Calculated properties

crystal, symmetry, system, functional, remark, result, expt.
MoNbS6W, -, freestanding sheet, vdW-DF-C09, -, DOS within ~0.2 eV of E_F 0.378 states/eV per atom, -
CoNiCu, Imm2, -, PBEsol, -, DOS within ~0.2 eV of E_F 1.180 states/eV per atom; mean Fermi speed 2.320 10⁵ m/s; spin polarization ratio near the Fermi energy -73.99 %; maximum site-projected spin moment 1.648 μB, -
Cu3Ni3In2Sb2, Pmm2, -3.6% biaxial strain in the (001) plane, PBEsol, "doubtful: the k-mesh, or the interpolation on it, may be too coarse", DOS within ~0.2 eV of E_F 0.347 states/eV per atom, -
trigonal AlCo2Pb2, "P-3m1, trigonal", -, PBE, -, DOS within ~0.2 eV of E_F 0.970 states/eV per atom, -
MnP-type iron(III) phosphide, "Pnma, orthorhombic", +1.12% shear strain between [010] and [001], PBE, doubtful, DOS within ~0.2 eV of E_F 0.216 states/eV per atom, -
monoclinic Hf3IrSi4, "Pm, monoclinic", on the lattice of Ti3IrSi4, LDA, -, DOS within ~0.2 eV of E_F 0.360 states/eV per atom, -
face-centered cubic elemental magnesium, -, -, PBEsol, -, DOS within ~0.2 eV of E_F 0.472 states/eV per atom; mean Fermi speed 11.42 10⁵ m/s; Hill-averaged shear modulus G_H 15.67 GPa; VRH Young's modulus 41.22 GPa; elastic stiffness coefficient c11 47.25 GPa; elastic stiffness coefficient c12 32.12 GPa, "Mg (P63/mmc): shear modulus 17.3 GPa (single crystal, Hill average of measured single-crystal constants), Young's modulus 45 GPa (soft)"
orthorhombic NbSi6Ti2, "C222, orthorhombic", -, BLYP, -, DOS within ~0.2 eV of E_F 0.315 states/eV per atom, -
stannite Cu2MnSnSe4, I-42m, +3.6% shear strain between [001] and [100], PBEsol, -, DOS within ~0.2 eV of E_F 0.215 states/eV per atom; spin polarization ratio near the Fermi energy 8.88 %; maximum site-projected spin moment 4.005 μB; E_strained − E_unstrained 2.430 meV per atom; shear stress component 0.930 GPa, -
tetragonal B4CoFeMo4, "P4/m, tetragonal", +2% biaxial strain in the (110) plane, r2SCAN+rVV10, -, DOS within ~0.2 eV of E_F 0.528 states/eV per atom; spin polarization ratio near the Fermi energy -6.10 %; maximum site-projected spin moment 2.380 μB, -
B2 MgY, "Pm-3m, cubic", -, rSCAN, -, DOS within ~0.2 eV of E_F 1.135 states/eV per atom; mean Fermi speed 3.372 10⁵ m/s, -
tetragonal Al2C2Ti3Y3, "P4mm, tetragonal", +4.5% biaxial strain in the (100) plane, LDA, -, DOS within ~0.2 eV of E_F 0.827 states/eV per atom, -
trigonal Ge2Si5Sn, "P3m1, trigonal", +1.6% biaxial strain in the (0001) plane, PBEsol, -, DOS within ~0.2 eV of E_F 0.115 states/eV per atom, -
trigonal Al2CNZr4, "P-3m1, trigonal", +1.2% biaxial strain in the (0001) plane, optB88-vdW, -, DOS within ~0.2 eV of E_F 0.348 states/eV per atom, -
tetragonal AuMgNa4, "I422, tetragonal", -1.5% biaxial strain in the (110) plane, PBEsol, -, DOS within ~0.2 eV of E_F 0.394 states/eV per atom; E_strained − E_unstrained 2.145 meV per atom; direction-averaged in-plane stress σ_ip (positive for tension) -0.739 GPa, -
tetragonal Cu2LuSi2, "I4/mmm, tetragonal", on the lattice of CaCu2Si2, PBEsol, -, "DOS within ~0.2 eV of E_F 0.241 states/eV per atom; orientationally averaged unscreened plasma frequency 5.272 eV; basal-plane Drude plasma energy ħω_p 5.196 eV; c-axis Drude plasma frequency 5.419 eV; product of resistivity and electron mean free path, averaged over directions 14.90 10⁻¹⁶ Ω m²; basal-plane ρλ 16.10 10⁻¹⁶ Ω m²", -